Ge2 Si2 Ta1 Ti1 in C2 was studied in DFT (PBEsol), where its near-Fermi-level density of states (DOS, window half-width ≈ 0.2 eV) equals 0.298 states/eV per atom.

AgCu5Sn6 intermetallic in P-3m1 was studied in r2SCAN meta-GGA, where its heat of formation equals 0.03 eV/atom.

ordered CdS0.5Te0.5 in P3m1 ((0001)-plane biaxial strain: -0.75%) was studied in Stillinger-Weber (force field), where its average volume per atom equals 28.8 Å3/atom.

Within DFT (PBEsol), Ge1 Hf1 Si1 in F222 is found to have a crystallographic density D_x of 9.393 g/cm^3, an average nearest-neighbor distance of 2.661 Å, an a-axis length of 5.086 Å, a length of lattice vector b of 8.655 Å, a c-axis lattice parameter of 8.971 Å and a mean distance d_avg of the 10 nearest atoms from the Hf site of 2.825 Å.

CoNiAl2 intermetallic in P2/m was studied in DFT (PBEsol), where its heat of formation equals -0.32 eV/atom.

SrFe2ZrO6 (strontium iron zirconium oxide) in Imm2 was studied in DFT (PBEsol), where its near-Fermi-level density of states (DOS, window half-width ≈ 0.2 eV) equals 0.530 states/eV per atom, its spin polarisation of the electronic states near the Fermi level equals -76.07 % and its largest local magnetic moment (spin contribution) equals 2.605 μB.

CoMg intermetallic in P-6m2 was studied in DFT (PBEsol), where its net spin moment equals 0.64 Bohr magnetons per atom.

NaCl-type lanthanum monoarsenide ((110)-plane biaxial strain: -0.5%) was studied in DFT (PBE), where its strain energy equals 0.683 meV/atom and its mean in-plane stress σ_∥ (positive = tensile) equals -0.648 GPa.

Within DFT (PBEsol), Ag2TaNbO6 in R3 (-2% biaxial strain in the (0001) plane) is found to have a relative change in the (0001) interplanar spacing of 2.301 %.

Within DFT (PBE), rock salt niobium(III) nitride (remark: without LO-TO splitting) is found to have an ω_max(Γ) of 368 cm^-1.

RuCo2Cu intermetallic in C2/m (+2.4% [010] uniaxial strain) was studied in DFT (PBEsol) (remark: not the ground state), where its average volume per atom equals 11.5 Å3/atom.

Within PET-OMAD-S (machine-learned potential), As1 Cu6 S8 Sb1 in Pm (+2.4% biaxial strain in (100), no Poisson relaxation) is found to have a strain energy of 11.27 meV/atom and a mean in-plane stress σ_∥ (positive = tensile) of 3.911 GPa.

As measured, TiO2 (anatase, I41/amd) has a hole mass of 0.8 m_e (298 K). titanium(IV) oxide-II in Pbcn was studied in SCAN, where its reciprocal of the direction-averaged inverse hole effective mass equals 1.535 m0.

Within PET-OMat-S (machine-learned potential), ordered In0.25Ga0.25Al0.5P in Cm (-4.5% biaxial strain in (001), no Poisson relaxation) is found to have a strain energy of 53.45 meV/atom and a mean in-plane stress σ_∥ (positive = tensile) of -9.424 GPa.

ordered CdSn0.5Ge0.5O3 in R3 was studied in MACE-MPA-0 (machine-learned potential), where its B_0 equals 133 GPa.

Pb7S6Se in C2/m (+1% uniaxial strain along [001]) was studied in mBJ, where its reciprocal of the direction-averaged inverse hole effective mass equals 0.188 m0.

NaAgCl2 (sodium silver chloride) in P4/mmm (+2.4% biaxial strain in (110), no Poisson relaxation) was studied in DFT (PBEsol) (remark: without LO-TO splitting), where its ω_max(Γ) equals 202 cm^-1.

SnCdTe2 (tin cadmium telluride) in R-3m (under 3 GPa) was studied in DFT (PBEsol), where its average volume per atom equals 27.5 Å3/atom.

TaGe in F-43m was studied in rSCAN, where its near-Fermi-level density of states (DOS, window half-width ≈ 0.2 eV) equals 0.696 states/eV per atom and its mean carrier speed at the Fermi energy equals 4.250 10⁵ m/s.

cubic barium zirconium oxide in Pm-3m (under 6 GPa) was studied in GLLB-SC, where its m_e* equals 0.57 m0.

Mo1 Nb3 S4 Se4 in Pm was studied in optB88-vdW (remark: doubtful), where its near-Fermi-level density of states (DOS, window half-width ≈ 0.4 eV) equals 0.584 states/eV per atom.

scandium orthotantalate in Cmc21 was studied in r2SCAN meta-GGA, where its d_max from Sc to its first coordination shell equals 2.533 Å.

Experimentally, unstrained LaTaO4 (Cmc21) has a volume of 13.70 Å³/atom (diffraction). orthorhombic lanthanum orthotantalate ((001)-plane biaxial strain: +1%) was studied in DFT-LDA, where its average volume per atom equals 13.3 Å3/atom.

When unstrained GaP0.2As0.8 (alloy, F-43m) is measured, the band gap is 1.65 eV (300 K, direct, electroreflectance). ordered GaP0.2As0.8 in R3m ((0001)-plane biaxial strain: +0.5%) was studied in DFT (PBE), where its theoretical band gap E_g equals 0.32 eV.

C1 Hf4 Mo2 N5 in P-3m1 was studied in PET-OMAD-S (machine-learned potential), where its average volume per atom equals 10.9 Å3/atom.

Within DFT (PBEsol), TaVO5 (tantalum vanadium oxide) in I4mm (remark: doubtful: the gap is so narrow that the bands may be crossed or inverted) is found to have a theoretical band gap E_g of 0.14 eV.

Within DFT (PBEsol), Mg6 S3 Se2 Te1 in P4/mmm is found to have a theoretical direct band gap of 1.798 eV.

tetragonal SiS2 in I-42d was studied in GW (G0W0 from LDA), where its theoretical direct band gap equals 4.189 eV.

AlB3P4 in P-6m2 was studied in r2SCAN+rVV10, where its m_e* equals 0.31 m0.

Within SevenNet-l3i5+D3(BJ) (machine-learned potential), O12 Si3 Sn2 Zr1 in P1 is found to have a heat of formation of -2.36 eV/atom.

Within rigid-ion Morse (force field), ordered Ge0.25Si0.75O2 in C2/m ((010)-plane biaxial strain: +2%) is found to have a strain energy of 8.132 meV/atom and a mean in-plane stress σ_∥ (positive = tensile) of 7.176 GPa.

Within SevenNet-l3i5 (machine-learned potential), La3RuAl2O9 in P4/mmm is found to have an elastic modulus C44 of 49.89 GPa, a polycrystalline Poisson's ratio ν (Hill average) of 0.342, a longitudinal wave velocity of the polycrystalline aggregate of 6.373 km/s, a polycrystalline transverse sound velocity of 3.125 km/s and a Debye temperature from elastic constants of 460.7 K.